Calculated properties

* AuO in I41/a: PBEsol lowest optical-branch frequency at the BZ center (negative for an imaginary mode) 43.91 cm⁻¹, average lattice thermal conductivity at 300 K 7.894 W/m·K, lattice thermal conductivity perpendicular to the c axis at 300 K 7.454 W/m·K, lattice contribution to the c-axis thermal conductivity at 300 K 8.775 W/m·K, κ_l,avg (300 K, no isotope scattering) 7.904 W/m·K
* BeCd3TeS3 in R3m: r²SCAN lowest optical-branch frequency at the BZ center (negative for an imaginary mode) 46.42 cm⁻¹
* Cd4HgSSe4 in R3m: PBEsol lowest optical-branch frequency at the BZ center (negative for an imaginary mode) 20.21 cm⁻¹
* In3GaAl3Sb7 in R3m: r²SCAN lowest optical-branch frequency at the BZ center (negative for an imaginary mode) 23.93 cm⁻¹, average lattice thermal conductivity at 300 K 12.59 W/m·K, lattice thermal conductivity perpendicular to the c axis at 300 K 15.02 W/m·K, lattice contribution to the c-axis thermal conductivity at 300 K 7.718 W/m·K, κ_l,avg (300 K, no isotope scattering) 12.76 W/m·K
* K2In2SiGe3O12 in P1: PBEsol lowest optical-branch frequency at the BZ center (negative for an imaginary mode) 72.14 cm⁻¹, ε_∞ (isotropic average) 3.483, mean long-wavelength refractive index 1.866
* Ti3WRu2 in P4/mmm: PBEsol lowest optical-branch frequency at the BZ center (negative for an imaginary mode) 101.4 cm⁻¹, phonon-limited basal-plane resistivity at 300 K 8.993 μΩ cm, phonon-limited electrical resistivity ρ_c at 300 K 12.51 μΩ cm, electron-phonon coupling strength λ 0.327, electron mean free path (EMFP) at 300 K 10.69 nm
* Na2POF5 in Imm2: SevenNet-0 (machine-learned potential) lowest optical-branch frequency at the BZ center (negative for an imaginary mode) -67.77 cm⁻¹
* W2TiSiC4 in P3m1, +1% biaxial strain in the (0001) plane: HSE06 lowest optical-branch frequency at the BZ center (negative for an imaginary mode) 55.24 cm⁻¹
* YSi2 in P6/mmm, -0.8% uniaxial strain along [0001]: PBEsol lowest optical-branch frequency at the BZ center (negative for an imaginary mode) 146.3 cm⁻¹
* AlBN2 in P-4m2: r²SCAN lowest optical-branch frequency at the BZ center (negative for an imaginary mode) 446.0 cm⁻¹, average lattice thermal conductivity at 300 K 98.70 W/m·K, lattice thermal conductivity perpendicular to the c axis at 300 K 105.2 W/m·K, κ_l,avg (300 K, no isotope scattering) 101.3 W/m·K
* As2Se3 in P-3m1, +2.4% biaxial strain in the (0001) plane, other dimensions held: rev-vdW-DF2 lowest optical-branch frequency at the BZ center (negative for an imaginary mode) 34.53 cm⁻¹
* Ba2Zn2Al in Immm, on the lattice of Sr2Zn2Al: HSE06 lowest optical-branch frequency at the BZ center (negative for an imaginary mode) 63.72 cm⁻¹
* AlN in R3m, +0.8% uniaxial strain along [0001]: PBEsol lowest optical-branch frequency at the BZ center (negative for an imaginary mode) 135.6 cm⁻¹, average lattice thermal conductivity at 300 K 201.1 W/m·K, lattice thermal conductivity perpendicular to the c axis at 300 K 223.9 W/m·K, κ_l,avg (300 K, no isotope scattering) 201.3 W/m·K; vs lab value: unstrained AlN (2H, P63mc): thermal conductivity 2.85 W/(cm K); unstrained AlN (P63mc): thermal conductivity 285 W/(m K) (295 K)
* Zn2ScPd2 in C2/m: PBEsol lowest optical-branch frequency at the BZ center (negative for an imaginary mode) 86.11 cm⁻¹
* HfRuRh2B in P4/mmm: PBEsol lowest optical-branch frequency at the BZ center (negative for an imaginary mode) 115.9 cm⁻¹, phonon-limited basal-plane resistivity at 300 K 41.79 μΩ cm, phonon-limited electrical resistivity ρ_c at 300 K 22.16 μΩ cm, electron-phonon coupling strength λ 0.465, electron mean free path (EMFP) at 300 K 5.234 nm
* LuInO3 in P21/m, on the lattice of LuYO3: r²SCAN lowest optical-branch frequency at the BZ center (negative for an imaginary mode) 85.67 cm⁻¹, ε_∞ (isotropic average) 3.855, mean long-wavelength refractive index 1.963
* zinc-blende Si0.5Ge0.5 in F-43m, +2.4% shear strain between [001] and [110]: r²SCAN lowest optical-branch frequency at the BZ center (negative for an imaginary mode) 410.6 cm⁻¹, average lattice thermal conductivity at 300 K 124.5 W/m·K, κ_l,avg (300 K, no isotope scattering) 187.4 W/m·K
* SrNbNO2 in I4cm, +1% uniaxial strain along [110], other dimensions held: SevenNet-l3i5+D3(BJ) (machine-learned potential) lowest optical-branch frequency at the BZ center (negative for an imaginary mode) 92.52 cm⁻¹
* Y2BiO2 in I4/mmm, +1.5% uniaxial strain along [100]: HISS lowest optical-branch frequency at the BZ center (negative for an imaginary mode) 57.17 cm⁻¹
* Zn2SnSiO6 in R3: HSE06 lowest optical-branch frequency at the BZ center (negative for an imaginary mode) 114.4 cm⁻¹
* MnFeAl2 in Fm-3m: HSE06 lowest optical-branch frequency at the BZ center (negative for an imaginary mode) 147.4 cm⁻¹
* BaSrHf2O6 in R3: r²SCAN lowest optical-branch frequency at the BZ center (negative for an imaginary mode) 103.5 cm⁻¹, ε_∞ (isotropic average) 3.732, mean long-wavelength refractive index 1.932, Δn (n_e − n_o) -0.078
* Ba2Cu2CoO2Se2 in I4/mmm: r²SCAN (remark: doubtful: the run may have ended in a false, metastable or unconverged electronic or spin state) lowest optical-branch frequency at the BZ center (negative for an imaginary mode) 32.53 cm⁻¹
* FePtAl2 in P4/mmm: MACE-MPA-0 (machine-learned potential) lowest optical-branch frequency at the BZ center (negative for an imaginary mode) 124.6 cm⁻¹
* Ca2HfTaSb4 in P2/m: r²SCAN lowest optical-branch frequency at the BZ center (negative for an imaginary mode) 46.73 cm⁻¹
* AgScGeS4 in I-4, on the lattice of AgAlGeS4: r²SCAN lowest optical-branch frequency at the BZ center (negative for an imaginary mode) 42.41 cm⁻¹
* PtNi5 in P-6m2, -0.75% biaxial strain in the (0001) plane: PET-OMat-S (machine-learned potential) lowest optical-branch frequency at the BZ center (negative for an imaginary mode) 48.54 cm⁻¹
* CdZn2S2Se in C222, +1.5% biaxial strain in the (001) plane, other dimensions held: HISS lowest optical-branch frequency at the BZ center (negative for an imaginary mode) 39.37 cm⁻¹
* HfTaWMo in Pmmm: HSE06 lowest optical-branch frequency at the BZ center (negative for an imaginary mode) 113.9 cm⁻¹
* ordered GeSe0.5Te0.5 in R3m, -1.5% uniaxial strain along [1-100]: LDA lowest optical-branch frequency at the BZ center (negative for an imaginary mode) 58.91 cm⁻¹
* PdSb2 in Pnnm: HSE06 lowest optical-branch frequency at the BZ center (negative for an imaginary mode) 71.28 cm⁻¹
* ordered Li3As0.5Sb0.5 in P-6m2: PET-OMAD-S (machine-learned potential) lowest optical-branch frequency at the BZ center (negative for an imaginary mode) 64.39 cm⁻¹